Benchmark for Cs2Na2B10O17 (C2/c)

Volume: calculated: r2SCAN+rVV10 11.94 Å³/atom; DFT (r2SCAN) 12.3 Å³/atom | lab: 12.22 Å³/atom (diffraction)